Computed values

Crystal & Symmetry & Method & Atomic volume [Å^3/atom] & measured \\
\hline
rock-salt BaO & Fm-3m & SevenNet-0 (machine-learned potential) & 22.0 & - \\
Au2CuRuLa4 & Pmm2, orthorhombic & PET-OMAD-S (machine-learned potential) & 25.1 & - \\
Pt4BiSb3Se4 & Cm & r²SCAN & 22.9 & - \\
In3Pt2Y2 & C2/m, monoclinic & r²SCAN & 22.1 & - \\
Cd2ZnNAs & P21/m & GGA-PBEsol & 17.7 & - \\
BaGeP2 & I-42d, tetragonal & PBEsol+D3(BJ) & 24.4 & - \\
NaBC & P-6m2, hexagonal & HSEsol & 9.3 & - \\
indium pyrosilicate & C2/m, monoclinic & MACE-MPA-0 (machine-learned potential) & 12.4 & volume = 11.89 Å³/atom (300 K, diffraction) \\
BiZr6Sb2O6 & Fmmm, orthorhombic & MACE-MPA-0 (machine-learned potential) & 16.0 & - \\
NiLaSrO4 & I4mm, tetragonal & MACE-MPA-0 (machine-learned potential) & 13.3 & - \\
VScO3 & R-3, rhombohedral & GGA-PBEsol & 10.6 & - \\
SnV2TaS8 & P2/m, monoclinic & BEEF-vdW & 21.8 & - \\
In4TeSe2S & Pm, monoclinic & PET-OMAD-S+D3(BJ) (machine-learned potential) & 28.3 & - \\
BiSb3Se6 & P21/m, monoclinic & MACE-MPA-0 (machine-learned potential) & 30.7 & - \\
Ni5PdPtMn & P4/mmm, tetragonal & r²SCAN & 12.2 & - \\
Cu2SiSeTe2 & Cmc21 & GGA-PBEsol & 23.6 & - \\
Ga2InTi9N3 & P-3m1, trigonal & SevenNet-0 (machine-learned potential) & 14.2 & - \\
V2HgCdO6 & P1, triclinic & r2SCAN+D3(BJ) & 14.9 & - \\
RhNi3Ta2 & Amm2, orthorhombic & HISS & 13.4 & - \\
Ni5Pt2Co2 & C2/m, monoclinic & GGA-PBEsol & 11.6 & - \\
Sr8N4O & F-43m, cubic & vdW-DF-cx & 24.6 & - \\
RbK3Sn2I12 & P1 & r²SCAN & 43.2 & - \\
PbSiGe2 & Amm2, orthorhombic & r²SCAN & 26.1 & - \\
SrW6S8 & R-3 & MACE-MPA-0 (machine-learned potential) & 18.8 & - \\